Computed values

YGe15Si2 [P-3m1] by GGA-PBEsol → bulk modulus 70 GPa
Sc<sub>2</sub>O<sub>2</sub>S [#194] by HSE06 hybrid DFT → net magnetic moment 0.00 μB per atom
ScZnPO [#166] by r2SCAN meta-GGA → formation energy -1.91 eV per atom
RbLiScHfO<sub>3</sub>N [#51] by r2SCAN+rVV10 → volume 12.7 Å³ per atom
ZnTa<sub>27</sub>WSi<sub>8</sub>N<sub>40</sub> [#160] by r2SCAN meta-GGA (remark: with most of the surface rearranged) → flatness of the equilibrium shape 21.34, share of the equilibrium shape on its main form of face 92 %, mean surface energy of the equilibrium shape 0.33 J/m², sphericity of the equilibrium shape 0.29
Ca<sub>5</sub>Cu<sub>2</sub>Ga<sub>2</sub>As<sub>4</sub>S<sub>2</sub> [#160] by HSE06 hybrid DFT → computed band gap 0.44 eV
Cd<sub>3</sub>SiO<sub>4</sub>F<sub>2</sub> [#62] by HSE06 hybrid DFT → formation energy -2.06 eV per atom
Zr8ON8 [R3m] by r2SCAN meta-GGA → density 6.92 g/cm³, energy above competing phases 71 meV/atom, cohesive energy 7.11 eV/atom, states at Fermi level 0.18 per eV per atom
Zn<sub>4</sub>In<sub>8</sub>Se<sub>15</sub>S [#1] by r2SCAN meta-GGA → volume 27.3 Å³ per atom
MoIn<sub>32</sub>Sn<sub>15</sub>Te<sub>16</sub> [#81] by r2SCAN+rVV10 → bulk modulus 38 GPa
Nb<sub>6</sub>As<sub>2</sub>S<sub>7</sub> [#8] by r2SCAN meta-GGA → volume 18.1 Å³ per atom
Ac3Bi2Ga3O12 [Ia-3d] by r2SCAN meta-GGA → computed band gap 2.58 eV
graţianite (Bi<sub>2</sub>MnS<sub>4</sub>) by r2SCAN+rVV10 → bulk modulus 42 GPa
Al<sub>14</sub>P<sub>8</sub>Te<sub>9</sub> [#4] by r2SCAN meta-GGA → volume 29.4 Å³ per atom
Ni<sub>3</sub>RhPt<sub>2</sub> [#10] by r2SCAN meta-GGA → bulk modulus 222 GPa
GaAl3N4 [Pmn21] by r2SCAN+rVV10 → computed least direct gap 4.18 eV [lab value: Al0.75Ga0.25N (alloy, wurtzite, P63mc): band gap = 5.25 eV (film, 300 K, deep-UV photoluminescence)]
NiMoPS2 [P3m1], (0001) surface, slab: large by RPBE → adsorption energy of CH3 by RPBE 0.96 eV
Cr<sub>3</sub>Te<sub>2</sub>Se<sub>2</sub> [#12] by r2SCAN meta-GGA → density 5.91 g/cm³, energy above competing phases 3 meV/atom, cohesive energy 3.50 eV/atom, states at Fermi level 0.29 per eV per atom
Cu3ZnInSnO6 [P-6c2] by HSE06 hybrid DFT → volume 12.9 Å³ per atom
LaHg2Ga3 [Cmcm] by r2SCAN meta-GGA → net magnetic moment 0.00 μB per atom
MgGa2Te4 [R3] by r2SCAN meta-GGA → volume 34.7 Å³ per atom
ZnIn<sub>30</sub>MoO<sub>32</sub> [#99] by HSE06 hybrid DFT → computed band gap 1.07 eV
CsDySeS [#186] by the study of doping limits (r2SCAN+rVV10, against HSE06's band edges) → p-type doping limit above the valence-band top -0.38 eV, n-type doping limit below the conduction-band bottom -0.83 eV, higher doping limit -0.38 eV
Ti<sub>6</sub>PdZn [#200], neutral missing Ti atom, Ti-rich growth conditions by r2SCAN+rVV10 → formation energy 2.25 eV